Simulation summary

formula  symmetry  case  method  remark  result  expt.
SrMnSbF  P4/nmm, No. 129  -  r2SCAN+rVV10  -  crystal density 5.42 g/cm3; E_compound − E_competing phases -54 meV atom⁻¹; E_coh 4.35 eV atom⁻¹  -
ordered Ga0.75Al0.25N  P-4m2, No. 115  -  HSE06  -  calculated lowest direct bandgap 3.53 eV; calculated SOC-corrected band gap 3.52 eV  Ga0.75Al0.25N (alloy, P63mc): band gap = 3.95 eV (film, 106 nm, 300 K, spectroscopic ellipsometry)
Cr5B3  I4/mcm  (213) surface  the study of adsorption in HSE06+D4 (starting from r2SCAN's structures)  -  ΔE_H* (HSE06+D4) -1.22 eV  -
Ti2Si  P-62m, No. 189  (11-20)-oriented surface  r²SCAN  -  surface formation energy 2.40 J m⁻²  -
monoclinic CuO  C2/c  -  harmonic phonons (r2SCAN+U, with PBEsol+U's Born charges)  -  r2SCAN+U frequency of the lowest zone-center optical mode (imaginary reported as negative) 164 cm⁻¹; max. phonon frequency at q = 0 (r2SCAN+U, without NAC) 648 cm⁻¹; r2SCAN+U frequency of the lowest cell-doubling zone-boundary phonon (imaginary modes listed as negative) 29 cm⁻¹; imaginary soft-mode frequency from r2SCAN with a Hubbard U correction (most negative value, 0 if none) 0 cm⁻¹; phonon ω_max (r2SCAN+U) 648 cm⁻¹; average phonon frequency (r2SCAN+U) 337 cm⁻¹  highest zone-centre phonon = 633.5 cm⁻¹ (monoclinic tenorite, powder, in situ Raman)
alpha-AgVO3  C2/c, No. 15  -  r²SCAN  -  formation energy -1.86 eV atom⁻¹  -
η2-CuAl  C2/m, No. 12  (010)-oriented surface  r²SCAN  on (010), nearest to Al and Cu  kinetic barrier to dissociative adsorption of H2 gas with the r2SCAN meta-GGA 0.7 eV; transition-state energy E_TS for dissociative adsorption of H2 (r²SCAN) 0.70 eV  -
Sr2Zn3Ge  Pmm2, No. 25  -  r2SCAN+rVV10  -  total magnetic moment per atom 0.00 μ_B/atom  -
Ta4NbW4  I4/mmm  (301) surface  r²SCAN  -  vacuum work function 4.77 eV  -
Sr23Ca8MoO32  P4/mmm  -  r²SCAN  -  volume per atom 16.3 A^3/atom  -
Ga4SnSb2Te  I-42m  -  the study of doping limits (r2SCAN, against HSE06's band edges)  -  n-type doping limit (E_CBM − E_F) 0.365 eV; p-type Fermi-level pinning energy above the valence-band maximum 0.10 eV  -
ilmenite-type MnTiO3  -  O_i  r²SCAN  -  binding energy of a single interstitial O atom -1.16 eV; volume occupied by a single inserted O atom 0.6 Å³; M_tot(host cell + one O atom) − M_tot(host cell) 0.00 μ_B; magnitude of the relaxation volume of a single O interstitial 0.62 Å³  -
ordered Hf0.0625Zr0.9375O2  P1, No. 1  (010)-oriented surface  r²SCAN  -  surface formation energy 1.50 J m⁻²  -
Sc7Ir2S2  Imm2  -  r2SCAN+rVV10  -  crystal density 6.02 g/cm3; E_compound − E_competing phases 37 meV atom⁻¹; E_coh 5.86 eV atom⁻¹; DOS at the Fermi level 0.51 per eV per atom  -
La3Rh7As4  C2/m, No. 12  (112)-oriented surface  RPBE  -  H adsorption energy (RPBE) -0.67 eV; E_ads of CH3 (RPBE) 0.55 eV; ΔE_H* − ΔE_CH3* from RPBE -1.22 eV  -
PbBi11F36  C2, No. 5  -  r2SCAN0  -  formation energy -2.56 eV atom⁻¹  -
Ca3La2Ag3ScF18  P3, No. 143  -  PBE0  -  formation energy -3.50 eV atom⁻¹  -
Bi2MnTe4  R-3m, No. 166  -  rev-vdW-DF2  -  crystal density 7.38 g/cm3; E_compound − E_competing phases 39 meV atom⁻¹  -
RbSb2Se4  P-1  -  an optimally tuned hybrid with spin-orbit coupling  -  calculated band gap 1.77 eV  -
Mg4CdSe5  P3m1  Li on Mg's site  the study of a defect (r2SCAN+rVV10, against HSE06's band edges, with one trapped carrier's self-interaction removed)  -  impurity formation energy for a Fermi level at the center of the band gap 0.06 eV  -
Li2O  Fm-3m  (111) surface  r²SCAN  with the H2O split  adsorption energy for H2O bound to a cationic metal or metalloid centre -1.11 eV; adsorption energy difference (H2O minus NH3) at a metal or metalloid cation site -0.85 eV  -
HoZrAl4  F-43m, No. 216  -  r²SCAN  4f moments left out  total magnetic moment per atom 0.00 μ_B/atom  -
Ta4Nb3  R-3m  (0001) surface  r²SCAN  -  surface formation energy 2.75 J m⁻²  -
Li3PS4  I-42m, No. 121  -  an optimally tuned hybrid  -  calculated band gap 5.12 eV  -